Bi$_2$O$_8$SSb$_4$ in P-1; DFT (r2SCAN); formation energy -1.22 eV/atom
molybdenum nickel phosphide (MoNi$_2$P$_2$) in P-3m1; WC (remark: doubtful: the average over energy may be far from the value at the Fermi level itself, and can even change the other way); density of states within about 0.2 eV of the Fermi level 0.350 states/eV per atom
Y$_3$LuCo$_4$ intermetallic in Cm, at 7.5 GPa; DFT (PBEsol); calculated band gap 0.00 eV
YNi$_3$Cu$_2$ intermetallic in P6/mmm, +0.75% isotropic strain within the (0001) plane; MACE-MPA-0 (machine-learned potential); energy relative to the unstrained cell 1.198 meV/atom; mean in-plane stress, positive in tension 1.782 GPa
Ba3Fe2S6 in I4/mmm; hybrid DFT (HSE06) (remark: not the ground state); largest spin moment on one atom 3.944 μB; density of states within about 0.4 eV of the Fermi level 0.089 states/eV per atom; spin polarisation near the Fermi level -51.92 %
WPtCu intermetallic in P-6m2; DFT (PBEsol); elastic constant C13 125.3 GPa; elastic constant C33 629.1 GPa; elastic constant C44 77.99 GPa; Drude plasma energy (mean over directions) 5.552 eV; Drude plasma energy (in the basal plane) 4.259 eV; Drude plasma energy (along c) 7.497 eV
Tl2CaF4 in I4/mmm; DFT (r2SCAN); lowest optical phonon at the zone centre (negative if imaginary) -46.55 cm⁻¹; mean electronic relative permittivity 3.031; long-wavelength refractive index (mean over directions) 1.741; birefringence (extraordinary less ordinary index) 0.031
zinc-blende MgTe; G0W0+BSE; refractive index at 589 nm with excitons 2.466
Au3Cu in Pm-3m, -1.5% uniaxial strain along [111]; DFT (r2SCAN); density of states within about 0.2 eV of the Fermi level 0.304 states/eV per atom; mean Fermi velocity 9.182 10⁵ m/s; energy relative to the unstrained cell 0.888 meV/atom; uniaxial stress, positive in tension -1.287 GPa
magnesium zinc oxide (Mg$_3$Zn$_2$O$_5$) in Immm, at 6 GPa; rigid-ion Morse (force field); volume 9.0 Å³/atom
cesium iridium oxide (CsIrO$_2$) in P-3m1; hybrid DFT (HSE06) (remark: doubtful); hole mass (harmonic mean over directions) 2.264 m_e
sodium sulfide (Na$_2$S) in P4$_2$/mnm; DFT (LDA); volume 25.8 Å³/atom; vs measured: Na2S (Fm-3m): volume 23.39 Å³/atom (diffraction)
Au$_3$Cu$_3$Hf$_3$Ti$_2$Zr in Cmm2, +2.4% strain applied along the [001] axis; CHGNet 0.3.0 (machine-learned potential) (remark: without LO-TO splitting); highest zone-center phonon frequency 174 cm-1
Sc4SbGaN2 in P-6m2; MS-PBEl; formation energy -1.23 eV/atom
Al$_2$S$_2$Se$_2$Sr in Cccm; PET-OMat-S (machine-learned potential); bulk modulus 33 GPa
BrCl$_5$GaLuRb$_2$ in P1; hybrid DFT (HSE06); volume 33.2 Å³/atom
Mg$_5$CdZn$_4$Sn$_2$ intermetallic in I4/mmm, +2.4% isotropic strain within the (001) plane; hybrid DFT (HSE06); density of states within about 0.4 eV of the Fermi level 0.317 states/eV per atom
Br$_3$Cl$_3$Cs$_2$Zr in P1; r2SCAN+rVV10; calculated band gap 3.30 eV
CGePbSi$_8$Sn in P1; DFT (LDA); density of states within about 0.4 eV of the Fermi level 0.130 states/eV per atom
Sr2La4Pd3Pt3 in I4/mmm; PET-MAD-S 1.6 (machine-learned potential); elastic constant C44 11.06 GPa; Poisson's ratio (Hill average) 0.373; longitudinal speed of sound in a polycrystal 3.022 km/s; transverse speed of sound in a polycrystal 1.359 km/s; elastic Debye temperature 157.2 K
GaAu$_2$Cu$_9$ intermetallic in P-3m1; hybrid DFT (HSE06); density of states within about 0.4 eV of the Fermi level 0.253 states/eV per atom
RuRh2In in Fm-3m; MACE-MPA-0 (machine-learned potential); formation energy 0.10 eV/atom
PtPd$_2$Al intermetallic in P4/mmm; DFT (PBEsol); calculated band gap 0.00 eV
Hg$_3$Mg$_2$STe$_4$ in R3m; DFT (PBEsol) (remark: without LO-TO splitting); highest zone-center phonon frequency 263 cm-1
Zn2GeSiSb3As in P1; r2SCAN+SOC (remark: doubtful: it includes the strain energy of another functional's geometry); formation energy -0.08 eV/atom
BeCN$_2$ in I-4m2, +1% strain applied along the [001] axis; PET-OMat-S (machine-learned potential) (remark: without LO-TO splitting); highest zone-center phonon frequency 2126 cm-1
beta′-MoO$_3$, +2% isotropic strain within the (001) plane; DD-r2SCANH; calculated band gap 2.83 eV; vs measured: unstrained MoO3 (orthorhombic alpha-MoO3, Pnma): band gap 3.2 eV
BaBiCaO$_6$Ta in R3; SOGGA11; mean electron effective mass 1.15 m_e
SrBa3S4 in P4/mmm; SCAN; formation energy -2.43 eV/atom
platinum boride (PtB$_3$) in P-6m2; DFT (r2SCAN); density 10.64 g/cm³; mean distance to the nearest neighbour 1.829 Å; lattice constant a 2.971 Å; lattice constant c 4.644 Å; mean distance from the Pt site to its 8 nearest neighbours 2.310 Å
Li$_2$S$_4$SiZn in Pmn2$_1$; DFT (PBEsol); shear modulus (Hill average) 19.44 GPa; Young's modulus (Hill average) 51.32 GPa; Poisson's ratio (Hill average) 0.320; longitudinal speed of sound in a polycrystal 5.337 km/s; transverse speed of sound in a polycrystal 2.747 km/s
Mg$_2$Y intermetallic in P6/mmm; OFR2; density of states within about 0.2 eV of the Fermi level 0.850 states/eV per atom; mean Fermi velocity 4.132 10⁵ m/s